With DFT (PBEsol), we obtain for rutile RhO2 a cell volume per atom of 10.2 Å³ per atom. Calculations on AlB2-type HfB2 with DFT (PBEsol) yield a cell volume per atom of 9.7 Å³ per atom. Experiment gives it a volume of 9.90 Å³/atom (diffraction). With PBE+D3(BJ), we obtain for zinc-blende ZnS [F-43m] a cell volume per atom of 19.9 Å³ per atom. Measurements on ZnS (F-43m) find a volume of 19.78 Å³/atom (diffraction). With PET-MAD-S 1.6 (machine-learned potential), we obtain for AlPO4 [I-4] (at 8 GPa) a cell volume per atom of 11.7 Å³ per atom. Experimentally, AlPO4 (P3121) at ambient pressure has a volume of 12.89 Å³/atom (diffraction). With DFT (PBEsol), we obtain for double perovskite Ba2MgWO6 a cell volume per atom of 13.2 Å³ per atom. Experimentally, Ba2MgWO6 (Fm-3m) has a volume of 13.35 Å³/atom (diffraction). With r2SCAN meta-GGA, we obtain for K2NiF4-type K2MgF4 a cell volume per atom of 14.6 Å³ per atom. Calculations on CaAuSb [F-43m] with PET-OMAD-S (machine-learned potential) yield a cell volume per atom of 25.1 Å³ per atom. Experiment gives CaAuSb (P63/mmc) a volume of 23.85 Å³/atom (diffraction). With r2SCAN meta-GGA, we obtain for fluorite-type AuGa2 (+3% uniaxial strain along [001]) a cell volume per atom of 19.0 Å³ per atom. Experiment gives unstrained AuGa2 (Fm-3m) a volume of 18.57 Å³/atom (diffraction). With PET-OMAD-S (machine-learned potential), we obtain for CsCl-type LaIn [Pm-3m] a cell volume per atom of 29.3 Å³ per atom. With DFT (PBEsol), we obtain for ordered Zn0.5Cd0.5S [P-4m2] a cell volume per atom of 21.8 Å³ per atom. With TPSS, we obtain for rock-salt PbSe [Fm-3m] (-0.8% biaxial strain in the (001) plane) a cell volume per atom of 29.1 Å³ per atom. Experimentally, unstrained PbSe (Fm-3m) has a volume of 28.45 Å³/atom (120 K, diffraction). With DFT-LDA, we obtain for Al2Mo [P4/mmm] a cell volume per atom of 18.3 Å³ per atom. With DFT-LDA, we obtain for RuIr [P-6m2] a cell volume per atom of 13.4 Å³ per atom. With DFT-LDA, we obtain for YAu2 [I4/mmm] a cell volume per atom of 19.7 Å³ per atom. With DFT (PBEsol), we obtain for fergusonite LaNbO4 [C2/c] (at 12 GPa) a cell volume per atom of 12.5 Å³ per atom. When LaNbO4 (C2/c) at ambient pressure is measured, the volume is 13.85 Å³/atom (diffraction). Calculations on epsilon-FeSi [P213] with DFT (PBE) yield a cell volume per atom of 11.1 Å³ per atom. Calculations on RbKH2 [P4/mmm] with PET-OMAD-S (machine-learned potential) yield a cell volume per atom of 24.2 Å³ per atom. With DFT-LDA, we obtain for ordered Ga0.75Al0.25Sb [P-4m2] a cell volume per atom of 27.8 Å³ per atom. With PET-OMat-S (machine-learned potential), we obtain for cubic Na3SbSe4 [I-43m] (+1.5% biaxial strain in the (001) plane) a cell volume per atom of 27.5 Å³ per atom. Experiment gives unstrained Na3SbSe4 (I-43m) a volume of 26.38 Å³/atom (diffraction). With DFT (PBEsol), we obtain for ordered In0.5Al0.5N [P3m1] a cell volume per atom of 12.9 Å³ per atom. Calculations on Ga2AlP2N [I-4m2] with DFT-LDA yield a cell volume per atom of 16.8 Å³ per atom. Calculations on InAlPAs [P3m1] (+2.4% biaxial strain in the (0001) plane) with PET-MAD-S 1.6 (machine-learned potential) yield a cell volume per atom of 25.2 Å³ per atom. Calculations on sphalerite ZnSe (+1% biaxial strain in the (001) plane) with r2SCAN meta-GGA yield a cell volume per atom of 22.9 Å³ per atom. Experimentally, unstrained ZnSe (F-43m) has a volume of 22.55 Å³/atom (diffraction). With DFT (PBE), we obtain for B1 ZnO a cell volume per atom of 10.1 Å³ per atom. As measured, ZnO (P63mc) has a volume of 11.90 Å³/atom (293 K, diffraction). With r2SCAN meta-GGA, we obtain for breithauptite (NiSb) [P63/mmc] a cell volume per atom of 17.1 Å³ per atom. In experiments on NiSb (P63/mmc), the volume is 17.22 Å³/atom (diffraction). Calculations on half-Heusler TiPtGe (at 12 GPa) with PET-OMAD-S (machine-learned potential) yield a cell volume per atom of 16.2 Å³ per atom. Calculations on V3N [P6322] with MACE-MPA-0 (machine-learned potential) yield a cell volume per atom of 11.7 Å³ per atom. With PET-MAD-S 1.6 (machine-learned potential), we obtain for ThCr2Si2-type BaCu2S2 (-3% biaxial strain in the (001) plane) a cell volume per atom of 18.3 Å³ per atom. When unstrained BaCu2S2 (Pnma) is measured, the volume is 19.51 Å³/atom (diffraction). With DFT (PBEsol), we obtain for Lu [P63/mmc] a cell volume per atom of 27.5 Å³ per atom. Experimentally, Lu (P63/mmc) has a volume of 29.69 Å³/atom (diffraction). With DFT (PBEsol), we obtain for ScCuS2 [P3m1] (-0.8% uniaxial strain along [0001]) a cell volume per atom of 17.5 Å³ per atom. Experiment gives unstrained ScCuS2 (P3m1) a volume of 18.40 Å³/atom (diffraction). Calculations on rock-salt YS [Fm-3m] (-1.6% biaxial strain in the (001) plane) with DFT (PBEsol) yield a cell volume per atom of 19.7 Å³ per atom. Experimentally, unstrained YS (Fm-3m) has a volume of 20.65 Å³/atom (diffraction). With PBE+D4, we obtain for zinc blende BP [F-43m] (at 4 GPa) a cell volume per atom of 11.1 Å³ per atom. When BP (F-43m) at ambient pressure is measured, the volume is 11.68 Å³/atom (diffraction).